DFT results

Experimentally, RhPb (P6/mmm) has a volume of 20.61 Å³/atom (diffraction). When CoSn-type RhPb is calculated with OFR2, the volume per atom is 20.6 Å³ per atom.
When zircon-type scandium(III) phosphate (space group I4<sub>1</sub>/amd, no. 141) is calculated with PBE+D3 (remark: the highest polar mode's), the frequency of the q = 0 transverse optical mode is 1041 cm-1.
Experiment gives Mn3O4 (I41/amd) a cohesive energy of 3226.6 kJ/mol, or 4.7774 eV per atom (298 K). When α-manganomanganic oxide is calculated with DFT (r2SCAN), the cohesive energy E<sub>coh</sub> is 5.09 eV per atom.
When CaI2 (P-3m1) is measured, the formation enthalpy is -127.8 kcal/mol. When CaI2 (space group P-3m1) is calculated with PET-MAD (a learned potential that was trained on r2SCAN), at its own relaxed structure and not DFT's, the formation energy from the elements is -1.87 eV per atom.